| crystal | space group | case | expt. | method | remark | result |
|---|---|---|---|---|---|---|
| ScCuGe(10-10) surface | P-62m, no. 189 | 16.7 Å thick film | - | r2SCAN+SOC | doubtful: it includes the strain energy of another functional's geometry | γ_surf 1.79 J/m^2 |
| NiAs-type SnCu | - | - | volume 19.33 Å³/atom (diffraction) | r2SCAN+SOC | - | V/N 18.6 Å^3/atom |
| L21 ScAu2Al(110) surface | - | 11.5 Å thick film | - | rev-vdW-DF2 | doubtful: it includes the strain energy of another functional's geometry | γ_surf 1.33 J/m^2 |
| CdSiP2 | I-42d | Zn substituting for Cd, 25% Zn | undoped CdSiP2 (chalcopyrite, I-42d): band gap 2.2 eV (0 K) | HISS | - | calculated maximum gap around the Fermi energy 2.292 eV; calculated HOMO-LUMO gap 2.292 eV |
| NbO2 | P21/c | (001) surface, 7.6 Å film | - | r2SCAN | - | γ_surf 1.39 J/m^2 |
| Zr6C2NSe3 | C2/m, no. 12 | point defect P_Se (site 1 of 2), 1/9 substitution | - | HISS | - | D(E) averaged from about 0.4 eV below to about 0.4 eV above EF 0.307 states/eV per atom |
| TaNb2C2 | R-3m, no. 166 | substitutional vanadium on the Nb site, 1/14 substitution | - | HISS | - | D(E) averaged from about 0.4 eV below to about 0.4 eV above EF 0.295 states/eV per atom |
| Ca8PdAu5 | I-4, no. 82 | point defect H_i^0, supercell of 28 atoms | - | r2SCAN | - | maximum host-atom displacement 0.109 Å |
| Sc6Se5S(010) surface | C2/m, no. 12 | 17.1 Å thick film | - | PBEsol | - | γ_surf 0.87 J/m^2 |
| CaGaAlS4 | Cmcm | neutral S interstitial, 56-atom cell, from the pure elements | - | HSE06 | doubtful: it includes the strain energy of another functional's geometry | formation energy E_f 1.38 eV |
| Hf2ZrRhAu2Al3 | Amm2 | (010) surface, 17.4 Å film | - | PBEsol | - | work function 3.79 eV |
| NaLaCoWO6 | P21/m | neutral Na vacancy, 40-atom cell | - | PBE0 | - | calculated HOMO-LUMO gap 1.679 eV; total spin magnetic moment of the cell 13 μ_B; maximum site-projected spin moment 3.198 μ_B |
| TiRh3 | Pm-3m | As substituting for Ti, 1 in 8 | - | optPBE-vdW | - | D(E) averaged from about 0.4 eV below to about 0.4 eV above EF 0.849 states/eV per atom |
| ScZr4TiSi4 | P4/m | Ge substituting for Si, 1 in 16 | - | r2SCAN | - | D(E) averaged from about 0.4 eV below to about 0.4 eV above EF 0.786 states/eV per atom |
| UN | Fm-3m | - | a = 4.88 Å (face-centred cubic), density 14.3 g/cm³ (theoretical density) | PBEsol | - | unit-cell parameter a 4.811 Å; crystal density 15.03 g/cm^3; average distance from each atom to its closest neighbor 2.406 Å; mean bond length at the U site for 6-fold coordination 2.406 Å |
| LaCuNiGe2(100) surface | I-4m2, no. 119 | 8.3 Å thick film | - | WC | doubtful: it includes the strain energy of another functional's geometry | γ_surf 1.60 J/m^2 |
| Cd3STe2(11-20) surface | P3m1, no. 156 | 6.6 Å thick film | - | r2SCAN+D3(BJ)-ATM | - | VBM depth below vacuum 5.67 eV |
| HfPdNiAl | P-6m2 | (11-20) surface, 4.1 Å film | - | LDA | doubtful: it includes the strain energy of another functional's geometry | γ_surf 2.28 J/m^2 |
| Ta2W2MoS10 | - | nanosheet | - | HSE06 | - | VBM depth below vacuum 6.14 eV |
| Rh2AsSb(001) surface | P2_1/c, no. 14 | 8.7 Å thick film | - | r2SCAN | - | γ_surf 1.50 J/m^2 |
| BiSbSSe2 | Pm, no. 6 | - | - | vdW-DF-cx | - | heat of formation -0.35 eV/atom |
| MgHgS2 | R-3m | neutral S interstitial, 28-atom cell, from the pure elements | - | LDA | doubtful: it includes the strain energy of another functional's geometry | formation energy E_f 0.70 eV |
| LiPoO2Br | P2_1/m, no. 11 | - | - | PET-MAD-S 1.6 (machine-learned potential) | - | V/N 18.7 Å^3/atom |
| Fe3Co3Pt2 | Fmmm, no. 69 | - | - | r2SCAN | doubtful: it relaxed to a cell whose proportions differ from the given one's by over 8% | magnetization M 1.96 μ_B/atom |
| Ta4Nb3VC8 | P2/m, no. 10 | point defect C_i^0, supercell of 32 atoms | - | r2SCAN+SOC | - | D(E) averaged from about 0.4 eV below to about 0.4 eV above EF 0.342 states/eV per atom |
| ZnSnCSe | I2_12_12_1, no. 24 | point defect As_Se, with 25% arsenic | - | LDA | - | D(E) averaged from about 0.4 eV below to about 0.4 eV above EF 0.244 states/eV per atom |
| LaAg3In2 | P6_3/mmc, no. 194 | - | - | vdW-DF3-opt1 | doubtful: it includes the strain energy of another functional's geometry | heat of formation -0.27 eV/atom |
| Ni5InSn2 | Cmmm, no. 65 | - | - | r2SCAN | - | unit-cell parameter a 6.811 Å; b-axis length 8.065 Å; cell parameter along the c axis 4.071 Å; crystal density 9.588 g/cm^3; average distance from each atom to its closest neighbor 2.576 Å; mean bond length at the In site for 12-fold coordination 2.751 Å |
| FeCoNi4S8 | I-4m2, no. 119 | point defect Co_Ni^0, 28-atom simulation cell, with respect to the elemental phases | - | MACE-MPA-0 (machine-learned potential) | - | formation energy E_f -0.20 eV |
| K2MnHgCl6(110) surface | P-1, no. 2 | 3.6 Å thick film | - | GAM | not the ground state; doubtful: it includes the strain energy of another functional's geometry | γ_surf 0.14 J/m^2 |
| BaGe7P12 | R-3, no. 148 | point defect Te_P (site 1 of 2), 1/24 substitution | - | r2SCAN | - | energy of substitution 1.48 eV |
| Hf2Nb3C2N3(100) surface | C2/m, no. 12 | 9.2 Å thick film | - | PBEsol | - | γ_surf 3.85 J/m^2 |